| compound | space group | system | functional | calculated band gap [eV] | experiment |
|---|---|---|---|---|---|
| Ga5P2As3 | I-4m2 | - | B1WC | 1.76 | GaAs0.6P0.4 (alloy, F-43m): band gap = 1.91 eV (300 K) |
| KNbO3 | Amm2 | +1.6% biaxial strain in the (010) plane, other dimensions held | DD-r2SCANH | 4.18 | - |
| intermetallic LaCuAl5 | #123 | - | HSE06 hybrid DFT | 0.00 | - |
| Tl2HSBr | #11 | -1% uniaxial strain along [100] | RS-DDH | 2.68 | - |
| CaZnAs | C2/m | - | HSE06 hybrid DFT | 0.84 | - |
| beta-beryllium oxide | - | +1% biaxial strain in the (110) plane | HSE06 hybrid DFT | 8.86 | unstrained BeO (P63mc): band gap = 10.6 eV |
| intermetallic MgTiRhAl | #216 | on the lattice of MgTiRhGa | TM | 0.80 | - |
| GaAl3Ca4As4O4 | #1 | - | DD-r2SCANH+SOC | 3.31 | - |
| intermetallic W2IrNi | #25 | +3% uniaxial strain along [100], other dimensions held | HSE06 hybrid DFT | 0.00 | - |
| strontium gallium bismuth oxide Sr2GaBiO6 | #12 | on the lattice of Sr2AuBiO6 | DD-PBE0+SOC | 2.32 | - |
| intermetallic Sc3Ru2Ir | #123 | - | HSE06 hybrid DFT | 0.00 | - |
| vanadium nickel gallium carbide V4NiGaC2 | #187 | - | HSE12s | 0.00 | - |